Simulation summary

Q: What does PBEsol+D3 give for the (0 1 0) surface plane of orthorhombic LiBC5 in #38 (3.8 Å slab) (remark: doubtful: it includes the strain energy of another functional's geometry)?
A: The surface formation energy is 4.10 J m-2.

Q: What does PET-MAD-S 1.6 (machine-learned potential) give for tetragonal gallium orthotantalate (GaTaO4) in #141?
A: The volume per atom is 11.0 Å3/atom.

Q: What does vdW-DF-cx give for trigonal Zn3In2S6 in #156?
A: The calculated E_gap (HOMO-LUMO) is 0.190 eV.

Task: estimate the DFT-PBEsol result for hexagonal silver aluminum oxide (AgAlO2) in #194 (ε_biaxial = +1%, strain plane (0001)).
Answer: lattice parameter a 2.911 Å and c-axis length 12.14 Å
As measured, unstrained AgAlO2 (P63/mmc) has a = 2.896, c = 12.219 Å (structure determination).

Q: What does DFT (LDA) give for cubic K2AgInBr6 in #225?
A: The highest Γ-point phonon frequency of the simulation cell is 197.6 cm^-1.

Q: What does DFT-PBEsol give for YScInN3 in P3m1?
A: The lattice parameter a is 3.319 Å and the c-axis length is 7.942 Å.

Q: What does DFT-PBEsol give for triclinic AlGa3TeSeS2 in #1?
A: The heat of formation is -0.49 eV/atom.

Task: estimate the PBE+D3(BJ) result for an I atom occupying a Se lattice site (I(Se)) in trigonal TaPt2S4Se2 in #164 (site fraction 1/8).
Answer: substitutional energy 0.73 eV

Q: What does DFT-r2SCAN give for the (1 1 0) surface plane of orthorhombic Ba2PtH6 in #64 (8.2 Å slab) (remark: doubtful: it includes the strain energy of another functional's geometry)?
A: The surface formation energy is 0.56 J m-2.

Q: What does PBE+D3 give for the (1 0 0) surface plane of tetragonal Cd2ZnS2Se in #119 (6.1 Å slab)?
A: The ionisation energy is 5.57 eV.

Task: estimate the DFT-PBEsol result for the (0 1 0) surface plane of monoclinic MgLa2TiO6 in #14 (5.6 Å slab).
Answer: surface formation energy 1.13 J m-2

Task: estimate the PET-OMat-S+D3(BJ) (machine-learned potential) result for a neutral P vacancy in In4AsP3 in P-43m (32-atom cell, from the pure elements).
Answer: E_f 2.14 eV

Q: What does DFT-r2SCAN give for an I atom occupying a Se lattice site (I(Se)) (8-fold site) in orthorhombic Cu3Se2 in #35 (site fraction 1/12)?
A: The average DOS within approximately ±0.4 eV of the Fermi level is 0.447 states/eV per atom.

Task: estimate the DFT-r2SCAN result for the neutral N self-interstitial (N(i)) in rock-salt zirconium mononitride (Zr-rich environment, 32 atoms per supercell).
Answer: E_f 6.58 eV

Task: estimate the DFT-PBE result for the (1 0 0) surface plane of tetragonal ordered Al0.5Ga0.5N in #115 (4.7 Å slab).
Answer: electron affinity 3.91 eV

Q: What does DFT (LDA) give for the (11-20) surface plane of rhombohedral ordered Cd0.5Zn0.5O in #160 (5.0 Å slab)?
A: The surface formation energy is 0.99 J m-2.

Q: What does PW91 give for a (110)-oriented film of aluminium nitride (AlN) (~11 Å thick, outermost Al replaced by B)?
A: The ionisation energy is 6.49 eV.

Task: estimate the PET-OMAD-S (machine-learned potential) result for the (0 0 1) surface plane of δ′-dititanium nitride in #141 (6.7 Å slab).
Answer: surface formation energy 1.89 J m-2

Task: estimate the DFT-PBE result for the neutral Te vacancy (V(Te)) (next to 2 Li, 3 Ta and 7 Te) in monoclinic LiAgTa2Te6 in #12 (30-atom supercell).
Answer: average DOS within approximately ±0.4 eV of the Fermi level 0.293 states/eV per atom

Q: What does SevenNet-l3i5 (machine-learned potential) give for trigonal CoPtNi in #156?
A: The heat of formation is 0.05 eV/atom.

Task: estimate the SevenNet-l3i5 (machine-learned potential) result for monoclinic Ni2PAsS2 in #4.
Answer: volume per atom 14.7 Å3/atom

Task: estimate the MACE-MPA-0 (machine-learned potential) result for monoclinic Sn2Ge3CSi4 in #8.
Answer: heat of formation 0.26 eV/atom

Q: What does DFT-PBEsol give for the (0 1 0) surface plane of orthorhombic HfZrTiN3 in #44 (8.9 Å slab)?
A: The surface formation energy is 1.61 J m-2.

Task: estimate the DFT (LDA) result for As substituting for P (next to 1 Al and 3 Ga) in GaAlNP in P3m1 (under -1% of biaxial strain in the (0001) plane (on the ordered crystal's own axes), 1 in 8).
Answer: lattice parameter a 3.420 Å, c-axis length 11.45 Å, doped-site bond distance d_avg, averaged over the 4 nearest neighbours 2.314 Å and relative change in volume per atom 0.411 %